Computed values

Compound; Space group; Method; ΔH_f [eV per atom]; expt.
YRh3; R-3m; r²SCAN; -0.6; -
La3GaHf5Se3S10; C2/m; r²SCAN; -1.9; -
Cu3Re2O9; P21/m; r²SCAN; -1.3; -
alpha-thorium disilicide; -; r²SCAN; -0.6; formation enthalpy = -167 kJ/mol (give or take 0.021, by direct synthesis calorimetry)
ScNiCu2; Pmmn; r²SCAN; -0.3; -
CuMgBeAlS4; Pc; HSEsol; -1.2; -
Nb5NiGe3; P63/mcm; r²SCAN; -0.5; -
La2Ni3PdSb4; P-4m2; r²SCAN; -0.8; -
Fe2Ga; Pnma; r²SCAN; -0.1; -
KWO3; Pn-3; r²SCAN; -2.3; -
Tl2Mo3O12; R-3; r²SCAN+U; -1.6; -
CuVMoO6; C2/m; r²SCAN+U+rVV10; -1.8; -
La32BTe23; I-4; r²SCAN+rVV10; -1.5; -
Fe2Au; I4/mmm; r²SCAN; 0.0; -
TmPt9Sb2; P-3m1; r²SCAN; -0.5; -
SrZn3Ti4O12; Im-3; r²SCAN; -2.8; -
cubic germanium monotelluride; -; rev-vdW-DF2; -0.1; GeTe (R3m): formation enthalpy = -7.8 kcal/mol (298 K)
Sr6MgHf(BO3)6; R-3; HSE06; -3.0; -
LiMgScTe3; P6322; r²SCAN+rVV10; -1.2; -
CaNiSi2; Cmcm; PBEsol; -0.7; -
KAcTe2; R-3m; r²SCAN+rVV10; -1.8; -
V2Pd; Fmmm; r²SCAN; -0.2; -
ZnInAlO4; Cmcm; r²SCAN; -2.3; -
Rb2HgH4; P21/m; r²SCAN; -0.2; -
ordered Ta0.5Nb1.5In5; Amm2; r²SCAN; -0.1; -
Li7Zn8N8; F-43m; r²SCAN; -0.3; -
SmScAl; I4/mmm; r²SCAN; -0.3; -
Ba2WRe2O12; C2/c; r²SCAN; -2.4; -
Al4Si3O12; I222; r²SCANh; -3.1; -
HfZr3N4; Pm-3m; r²SCAN; -1.9; -
KB3C2N2; P-6; r²SCAN+rVV10; -0.8; -
ZrTa4H2S; P4/nmm; r²SCAN; -0.5; -